CdI2-type zirconium diselenide, geometry: r2SCAN-rVV10
functional: G0W0 and the Wannier-Mott model, for the lowest exciton, which may be dark or indirect
remark: estimated for the indirect exciton, with the direct one at 1.98 eV, and with the binding by the Wannier–Mott model
calculated optical (excitonic) gap: 1.17 eV
observed: band gap = 1.18 eV

orthorhombic C4H4N2NiO10V4 (space group Cmcm)
functional: r2SCAN+rVV10 shifted to the HSE06 gap
real part of the complex refractive index at 589 nm: 2.51

hexagonal BaIr3Ge2 (space group P6/mmm)
functional: r2SCAN
size of the Ir NMR quadrupolar coupling CQ: 115 MHz
highest Ir NQR frequency: 58.4 MHz

trigonal InCrVF6 (space group P312)
functional: r2SCAN + spin-orbit coupling
magnetocrystalline anisotropy K: -0.0033 MJ/m³
MCA energy: -0.0015 meV per magnetic atom

orthorhombic CrFeB2 (space group Amm2)
functional: r2SCAN + spin-orbit coupling
Cr orbital moment for magnetization along the b axis: 0.009 μ_B
Fe orbital moment for magnetization along the b axis: 0.036 μ_B
orbital moment per Cr atom (M ∥ a): 0.010 μ_B
orbital moment per Fe atom (M ∥ a): 0.029 μ_B

Co2CuGe (space group I4/mmm)
functional: r2SCAN + spin-orbit coupling
magnetocrystalline anisotropy K: 2.53 MJ/m³
MCA energy: 0.36 meV per magnetic atom

monoclinic Cs2IrH4F10 (space group P2_1/c)
functional: r2SCAN
absolute value of the spin moment μS at the Ir site (SOC included): 0.10 μ_B
net spin moment with SOC: 0.18 μB per formula unit

Ba2P2TeO9 (space group P-1), Te on Ba's site, site 2i at 0.37 0.81 0.42, in the growth that favours it most
functional: r2SCAN with HSE06 band edges
defect formation energy of the +1 charge state for EF at the valence band edge: -0.82 eV

tetragonal Co6RhPt (space group P4/mmm)
functional: r2SCAN + spin-orbit coupling
μ_orb of Rh (spins ∥ c): 0.056 μ_B
μ_orb of Pt (spins ∥ c): 0.099 μ_B
orbital moment per Rh atom (M ∥ a): 0.053 μ_B
orbital moment per Pt atom (M ∥ a): 0.101 μ_B

trigonal TlFeIrO6 (space group P312)
functional: r2SCAN+U
EFG Vzz (Ir): 3.01 ×10²¹ V/m²
EFG asymmetry parameter η at the Ir site: 0.75

film of Im-3m Mo(100) on Cc BiScO3(010)
functional: r2SCAN+rVV10
interface dipole Δ: -0.28 eV

bilayer with ZrNBr on top of BiClTe
functional: r2SCAN+rVV10 with HSE06 band edges
Ec(ZrNBr) - Ec(BiClTe): 0.099 eV